Simulation summary

Calculations on PtVS4 (#10) with rev-vdW-DF2 yield a total magnetic moment per atom of 0.17 Bohr magnetons per atom.

Calculations on NiFe (Pm-3m) with DFT-r2SCAN yield a total magnetic moment per atom of 1.93 Bohr magnetons per atom. Experiment gives Fe0.5Ni0.5 (alloy, Fm-3m) a saturation moment per atom of 1.65 μB (magnetisation).

Calculations on barium monoferrite (Fe2BaS4) (under uniaxial strain of -2% in the [100] direction) with DFT (LDA) yield a total magnetic moment per atom of 0.00 Bohr magnetons per atom.

Calculations on SrFeCO2 (P4/mmm) with DFT (LDA) yield a total magnetic moment per atom of 0.33 Bohr magnetons per atom.

With PBE+U, we obtain for PtCrK4F12 (#166) a total magnetic moment per atom of 0.11 Bohr magnetons per atom.

Calculations on NiPtCoFe (#47) with DFT (LDA) yield a total magnetic moment per atom of 1.36 Bohr magnetons per atom. In the lab, NiPtCoFe (alloy, Fm-3m) shows a saturation moment per atom of 1.452 μB (50 K, isothermal magnetization).

With revPBE, we obtain for SrCaVO4 (I4mm) (-2.4% uniaxial strain along [001], other dimensions held) a total magnetic moment per atom of 0.12 Bohr magnetons per atom.

With DFT-r2SCAN, we obtain for Sr2TiMoO6 (I4/m) (+2% biaxial strain in the (110) plane) a total magnetic moment per atom of 0.20 Bohr magnetons per atom.

With PW91, we obtain for Ni3Co3Fe2 (#115) a total magnetic moment per atom of 1.49 Bohr magnetons per atom.

Calculations on OsK2F5Br (#107) with DFT-HSE06 yield a total magnetic moment per atom of 0.22 Bohr magnetons per atom.

With DFT-r2SCAN, we obtain for VZnCdO4 (#95) a total magnetic moment per atom of 0.14 Bohr magnetons per atom.

Calculations on NiPS3 (#12) (under uniaxial strain of +2.4% in the [010] direction) with DFT (LDA) (remark: not the ground state) yield a total magnetic moment per atom of 0.00 Bohr magnetons per atom.